Within HSE06, yttrium bismuth oxide (YBiO4) (space group P2/c, monoclinic) (remark: doubtful: this method may have relaxed the cell to another structure than the given one) is found to have a calculated largest gap near E_F of 2.940 eV and a calculated highest occupied to lowest unoccupied eigenvalue gap of 2.515 eV.
chalcopyrite AgInSe2 was studied in MS0, where its calculated largest gap near E_F equals 0.266 eV and its calculated highest occupied to lowest unoccupied eigenvalue gap equals 0.266 eV. Measurements on AgInSe2 (I-42d) find a band gap of 1.23 eV (chalcopyrite, 200 K, optical absorption).
Within PBE0, InGaAlP3 (space group Pm) is found to have a calculated largest gap near E_F of 2.849 eV and a calculated highest occupied to lowest unoccupied eigenvalue gap of 2.849 eV.
A neutral Ga vacancy in orthorhombic Ga2Se3 (space group Imm2) (45-atom cell) was studied in DD-PBE0 (remark: doubtful: the moment doesn't fit the electron count, so bands are partly filled on this k-mesh), where its calculated largest gap near E_F equals 0.918 eV, its calculated highest occupied to lowest unoccupied eigenvalue gap equals 0.000 eV, its total spin moment per cell equals 2 Bohr magnetons and its largest local magnetic moment (spin contribution) equals 0.737 Bohr magnetons. Measurements on undoped Ga2Se3 (β, Cc) find a band gap of 2.04 eV (77 K, indirect, electroabsorption).